Simulation summary

ordered Si0.5Ge0.1Sn0.4 (I-4m2, #119), at 2 GPa by SCAN → mean atomic volume 25.3 Å³/atom
Nb7Ge (Pm-3) by r²SCAN → mean atomic volume 17.7 Å³/atom
CuY3N (Pm-3m, #221) by r²SCAN → mean atomic volume 21.2 Å³/atom
CaScNi2As2 (P-3m1, #164) by r²SCAN → mean atomic volume 17.6 Å³/atom
Y2NBi (P4/nmm, #129) by LDA → mean atomic volume 22.0 Å³/atom
Cu2OSe (I-42d, #122) by r²SCAN → mean atomic volume 15.0 Å³/atom
Zr2TaIr (P4_2/mmc, #131) by GGA-PBEsol → mean atomic volume 18.2 Å³/atom
ordered BaZr0.5Ti0.5O3 (Fm-3m, #225) by GGA-PBEsol → mean atomic volume 13.5 Å³/atom
AlB2P2As (I-4m2), -1% biaxial strain in the (001) plane by SevenNet-l3i5 (machine-learned potential) → mean atomic volume 14.6 Å³/atom
ordered Na0.5Li1.5BeS2 (Cm, #8), at 8 GPa by r²SCAN → mean atomic volume 13.8 Å³/atom
MoCoAl5 (P4/mmm, #123) by r²SCAN → mean atomic volume 14.8 Å³/atom
Cs2N3Br (P4/mbm, #127) by optB88-vdW → mean atomic volume 26.2 Å³/atom
LaTaO4 (P2/c) by SOGGA → mean atomic volume 13.5 Å³/atom [measured: LaTaO4 (Cmc21): volume 13.70 Å³/atom (diffraction)]
BeZnS2 (I-42d, #122) by r²SCAN → mean atomic volume 16.8 Å³/atom
VPbO2 (R-3m) by HSE → mean atomic volume 14.4 Å³/atom
AuPbBi (F-43m, #216) by SCAN → mean atomic volume 28.0 Å³/atom